Simulation summary

| Compound | Space group | System | Functional | Calculated E$_g$ [eV] | experiment |
|---|---|---|---|---|---|
| SiO$_2$ | P6$_3$22 | +1.12% shear strain between [11-20] and [1-100] | GW (G0W0 from HSE06) | 9.24 | unstrained SiO2 (quartz, P3121): band gap = 9.3 eV (single crystal, 298 K, indirect) |
| MoB4 | P63/mmc | - | TM | 0.00 | - |
| AlPOTe$_3$ | P1 | - | r²SCAN | 0.97 | - |
| In4Ga2P3As3 | P3m1 | at 3 GPa | r²SCAN50 | 3.26 | - |
| Ag8CuNi | Cmmm | +3% biaxial strain in the (001) plane | HISS | 0.00 | - |
| RbMgH$_2$Cl | P4/mmm | - | DD-RSH-CAM | 4.29 | - |
| wurtzite GaP | P6$_3$mc | +1.5% biaxial strain in the (11-20) plane | PBEsol | 1.20 | GaP (wurtzite, P63mc): band gap = 2.13 eV (nanostructure, 4 K) |
| GePb$_3$C$_3$Sn | Cm | - | HSEsol | 0.00 | - |
| MgZn3Te4 | P-43m | -3% biaxial strain in the (110) plane | optB86b-vdW | 1.23 | unstrained MgZn3Te4 (alloy, F-43m): band gap = 2.4 eV (UV-vis-NIR transmittance) |
| ordered RbLiS$_{0.5}$Se$_{0.5}$ | P4mm | - | CAM-B3LYP | 6.27 | - |
| ordered PtSe$_{0.75}$S$_{1.25}$ | Pm | - | rev-vdW-DF2 | 0.33 | - |
| Ag-In compound Ag$_2$In | C2/c | - | HISS | 0.00 | - |
| Si$_4$GeC$_3$ | P$\bar{4}$3m | - | HSE03 | 0.00 | - |
| potassium scandium chloride K$_3$ScCl$_6$ | R$\bar{3}$ | +1.6% uniaxial strain along [0001] | HSE12 | 6.37 | - |
| Cu2InAlSe4 | I-4 | - | HSE06 | 1.50 | - |
| A15 Mo3Ge | Pm-3n | - | r²SCAN+SOC | 0.00 | band gap = 0 eV (a metal, no gap) |
| YCoAl5 | P4/mmm | - | HSE06 | 0.00 | - |
| hafnium sulfide HfS$_3$ | P2$_1$/m | +1% uniaxial strain along [100] | HSE06+D3 | 1.91 | unstrained HfS3 (ZrSe3 type, P21/m): optical gap = 2.8 eV (optical absorption) |
| 2H-NbSe$_2$ | - | +3% biaxial strain in the (0001) plane | r²SCAN+D3(BJ) | 0.00 | unstrained NbSe2 (2H, P63/mmc): band gap = 0 eV (a metal, no gap) |
| Rh3As2 | P-4m2 | - | HSE06 | 0.00 | - |
| Ga$_5$N$_2$As$_3$ | R3m | at 9 GPa | PBEsol | 0.00 | - |
| beryllium mercury zinc selenide BeHgZnSe$_3$ | Imm2 | on the lattice of BeHgZnS3 | TASK | 2.26 | - |
| Cr-Mo-Ru compound CrMo$_3$Ru$_2$ | R$\bar{3}$m | -2.4% biaxial strain in the (11-20) plane | HSE06 | 0.00 | - |
| ordered CaS$_{0.5}$Te$_{0.5}$ | P4/mmm | - | PBEsol | 1.55 | - |